DFT results

With LDA, we obtain for CuAu-ordered In<sub>0.5</sub>Ga<sub>0.5</sub>Sb in #115 (remark: doubtful) an elastic stiffness c44 of 33.78 GPa, a ν (Hill average) of 0.289, an empirical-model Hv of 3.736 GPa, a longitudinal wave speed c<sub>L</sub> in a polycrystal of 3.799 km/s, a shear sound speed (polycrystalline) of 2.068 km/s and a Debye temperature (elastic) of 219.3 K.

With SevenNet-l3i5+D3(BJ) (machine-learned potential), we obtain for Cu2ScAlO4 in P-3m1 an elastic stiffness c44 of 21.93 GPa, a ν (Hill average) of 0.354, a longitudinal wave speed c<sub>L</sub> in a polycrystal of 6.803 km/s, a shear sound speed (polycrystalline) of 3.235 km/s and a Debye temperature (elastic) of 482.5 K.

Calculations on Hg<sub>3</sub>Mg<sub>3</sub>SeTe<sub>5</sub> in #156 with PET-OMat-S (machine-learned potential) yield an elastic stiffness c44 of 11.19 GPa, a ν (Hill average) of 0.334, a longitudinal wave speed c<sub>L</sub> in a polycrystal of 3.057 km/s, a shear sound speed (polycrystalline) of 1.526 km/s and a Debye temperature (elastic) of 156.7 K.

With PET-OMAD-S+D3(BJ) (machine-learned potential), we obtain for InSbSe2Te in R3m an elastic stiffness c44 of 21.74 GPa and a ν (Hill average) of 0.324.

With MACE-MPA-0 (machine-learned potential), we obtain for RhCuAl<sub>2</sub> in #123 an elastic stiffness c44 of 91.28 GPa, a ν (Hill average) of 0.312, a longitudinal wave speed c<sub>L</sub> in a polycrystal of 5.877 km/s, a shear sound speed (polycrystalline) of 3.070 km/s and a Debye temperature (elastic) of 431.6 K.

With MACE-MPA-0+D3(BJ) (machine-learned potential), we obtain for ordered In<sub>0.5</sub>Ga<sub>0.5</sub>Te in #187 an elastic stiffness c44 of 7.48 GPa.

Calculations on fluorite-type nickel disilicide with PW91 yield an elastic stiffness c44 of 67.04 GPa.

As measured, MnTiO3 (R-3) has an ordered moment of 4.55 μB (powder, for Mn, 4.2 K, neutron diffraction). With PBE, we obtain for pyrophanite (manganese metatitanate) an elastic stiffness c44 of 45.70 GPa, a largest atomic spin magnetic moment of 3.954 μ_B, a ν (Hill average) of 0.335, a longitudinal wave speed c<sub>L</sub> in a polycrystal of 7.210 km/s, a shear sound speed (polycrystalline) of 3.595 km/s and a Debye temperature (elastic) of 540.6 K.

Calculations on Ti<sub>3</sub>Ta<sub>3</sub>C<sub>4</sub>N<sub>2</sub> in #99 with PET-OMat-S (machine-learned potential) yield an elastic stiffness c44 of 135.1 GPa.

As measured, Ti (P63/mmc) has a C44 of 47 GPa (hcp alpha, single crystal, ultrasonic), a Poisson's ratio of 0.34 (>99% purity), a longitudinal speed of sound of 6070 m/s (298 K), a transverse speed of sound of 3000 m/s (mean value) and a Debye temperature of 430 K (approximate value). Calculations on hcp titanium with CHGNet 0.3.0 (machine-learned potential) yield an elastic stiffness c44 of 8.19 GPa, a ν (Hill average) of 0.446, a longitudinal wave speed c<sub>L</sub> in a polycrystal of 4.540 km/s, a shear sound speed (polycrystalline) of 1.417 km/s and a Debye temperature (elastic) of 185.3 K.

With PBEsol, we obtain for B2 HfRu an elastic stiffness c44 of 86.42 GPa, a ν (Hill average) of 0.290, a longitudinal wave speed c<sub>L</sub> in a polycrystal of 5.025 km/s, a shear sound speed (polycrystalline) of 2.732 km/s and a Debye temperature (elastic) of 356.1 K.

With PET-OMAD-S (machine-learned potential), we obtain for BaNbAg<sub>2</sub>Sb<sub>4</sub> in #99 an elastic stiffness c44 of 25.13 GPa.

Calculations on tantalum monoarsenide (TaAs) in #109 (at the lattice parameters of MoAs) with SevenNet-0 (machine-learned potential) yield an elastic stiffness c44 of 41.98 GPa.

With MACE-MPA-0 (machine-learned potential), we obtain for HfNb<sub>2</sub>CN<sub>2</sub> in #164 an elastic stiffness c44 of 151.6 GPa, a ν (Hill average) of 0.302, a longitudinal wave speed c<sub>L</sub> in a polycrystal of 6.614 km/s, a shear sound speed (polycrystalline) of 3.521 km/s and a Debye temperature (elastic) of 520.9 K.

Calculations on WNi<sub>2</sub>Al in #225 with LDA yield an elastic stiffness c44 of 117.3 GPa and a ν (Hill average) of 0.395.

With MACE-MPA-0 (machine-learned potential), we obtain for ordered Ni<sub>2</sub>In<sub>0.5</sub>Ga<sub>0.5</sub> in #187 an elastic stiffness c44 of 18.39 GPa.

Calculations on NbW<sub>4</sub>MoC<sub>6</sub> in #187 with PET-MAD-S 1.6 (machine-learned potential) yield an elastic stiffness c44 of 193.7 GPa.

In experiments on InN (P63mc), the Vickers hardness is 11.2 GPa and the Debye temperature is 674 K (300 K). In experiments on InN (P63mc), the C44 is 55 GPa (film, grazing-incidence inelastic x-ray scattering). With GFN1-xTB (tight binding), we obtain for wurtzite indium mononitride in #186 an elastic stiffness c44 of 22.90 GPa, a ν (Hill average) of 0.335, an empirical-model Hv of 4.305 GPa, a longitudinal wave speed c<sub>L</sub> in a polycrystal of 4.322 km/s, a shear sound speed (polycrystalline) of 2.155 km/s and a Debye temperature (elastic) of 277.7 K.

With MACE-MPA-0 (machine-learned potential), we obtain for Ca<sub>4</sub>ZnO<sub>5</sub> in #87 an elastic stiffness c44 of 69.18 GPa, a ν (Hill average) of 0.258, a longitudinal wave speed c<sub>L</sub> in a polycrystal of 7.107 km/s, a shear sound speed (polycrystalline) of 4.058 km/s and a Debye temperature (elastic) of 566.6 K.

When ZrN (Fm-3m) is measured, the C44 is 138 GPa (rock salt), the Poisson's ratio is 0.25 and the Debye temperature is 515 K (B1, calorimetric, computed per mole of metal atoms, not per mole of all atoms, low-temperature specific heat). With r²SCAN, we obtain for rock-salt zirconium(III) nitride an elastic stiffness c44 of 124.1 GPa, a ν (Hill average) of 0.253, a longitudinal wave speed c<sub>L</sub> in a polycrystal of 8.079 km/s, a shear sound speed (polycrystalline) of 4.649 km/s and a Debye temperature (elastic) of 670.1 K.

With GFN1-xTB (tight binding), we obtain for ordered GaP<sub>0.5</sub>As<sub>0.5</sub> in #115 (at the lattice parameters of In<sub>2</sub>PAs) an elastic stiffness c44 of 27.50 GPa, a ν (Hill average) of 0.151, a longitudinal wave speed c<sub>L</sub> in a polycrystal of 4.053 km/s, a shear sound speed (polycrystalline) of 2.599 km/s and a Debye temperature (elastic) of 282.4 K.

With PET-OMAD-S (machine-learned potential), we obtain for Cs<sub>5</sub>NaSe<sub>3</sub> in #189 an elastic stiffness c44 of 1.05 GPa and a ν (Hill average) of 0.383.

Calculations on GeHf<sub>2</sub>N<sub>4</sub> in #160 with SevenNet-0 (machine-learned potential) yield an elastic stiffness c44 of 30.60 GPa, a ν (Hill average) of 0.405, a longitudinal wave speed c<sub>L</sub> in a polycrystal of 5.171 km/s, a shear sound speed (polycrystalline) of 2.063 km/s and a Debye temperature (elastic) of 300.9 K.

With MACE-MPA-0 (machine-learned potential), we obtain for HfSi<sub>2</sub>Ge<sub>3</sub> in #119 (remark: doubtful: it relaxed to a cell whose proportions differ from the given one's by over 8%) an elastic stiffness c44 of 5.12 GPa.

Calculations on MgCdZnS<sub>3</sub> in #156 with PET-OMAD-S (machine-learned potential) yield an elastic stiffness c44 of 17.66 GPa, a ν (Hill average) of 0.349, a longitudinal wave speed c<sub>L</sub> in a polycrystal of 4.920 km/s, a shear sound speed (polycrystalline) of 2.370 km/s and a Debye temperature (elastic) of 282.6 K.

With PET-OMat-S (machine-learned potential), we obtain for VNbN<sub>2</sub> in #194 an elastic stiffness c44 of 224.0 GPa, a ν (Hill average) of 0.212, a longitudinal wave speed c<sub>L</sub> in a polycrystal of 9.279 km/s, a shear sound speed (polycrystalline) of 5.608 km/s and a Debye temperature (elastic) of 860.5 K.

Calculations on Ba<sub>2</sub>TaHfO<sub>6</sub> in #123 with MACE-MPA-0 (machine-learned potential) yield an elastic stiffness c44 of 67.88 GPa, a ν (Hill average) of 0.281, a longitudinal wave speed c<sub>L</sub> in a polycrystal of 5.608 km/s, a shear sound speed (polycrystalline) of 3.096 km/s and a Debye temperature (elastic) of 420.8 K.

With MACE-MPA-0 (machine-learned potential), we obtain for SrCaPt<sub>3</sub>O<sub>8</sub> in #160 an elastic stiffness c44 of 26.28 GPa, a ν (Hill average) of 0.352, a longitudinal wave speed c<sub>L</sub> in a polycrystal of 4.610 km/s, a shear sound speed (polycrystalline) of 2.206 km/s and a Debye temperature (elastic) of 305.5 K.

Calculations on Sr<sub>2</sub>Ag<sub>2</sub>AsPb in #187 with PET-MAD-S 1.6 (machine-learned potential) yield an elastic stiffness c44 of 24.55 GPa, a ν (Hill average) of 0.277, a longitudinal wave speed c<sub>L</sub> in a polycrystal of 3.347 km/s, a shear sound speed (polycrystalline) of 1.859 km/s and a Debye temperature (elastic) of 203.9 K.

Calculations on ordered Hg<sub>0.5</sub>Cd<sub>0.5</sub>S<sub>0.5</sub>Te<sub>0.5</sub> in #156 with MACE-MPA-0 (machine-learned potential) yield an elastic stiffness c44 of 11.07 GPa, a ν (Hill average) of 0.348, a longitudinal wave speed c<sub>L</sub> in a polycrystal of 3.003 km/s, a shear sound speed (polycrystalline) of 1.449 km/s and a Debye temperature (elastic) of 152.8 K.

With MACE-MPA-0 (machine-learned potential), we obtain for HfMoN<sub>2</sub> in #174 an elastic stiffness c44 of 53.23 GPa, a ν (Hill average) of 0.378, a longitudinal wave speed c<sub>L</sub> in a polycrystal of 5.095 km/s, a shear sound speed (polycrystalline) of 2.260 km/s and a Debye temperature (elastic) of 332.5 K.

With PET-OMat-S (machine-learned potential), we obtain for SbAlNAs in #156 an elastic stiffness c44 of 9.43 GPa, a ν (Hill average) of 0.396, a longitudinal wave speed c<sub>L</sub> in a polycrystal of 4.223 km/s, a shear sound speed (polycrystalline) of 1.754 km/s and a Debye temperature (elastic) of 214.5 K.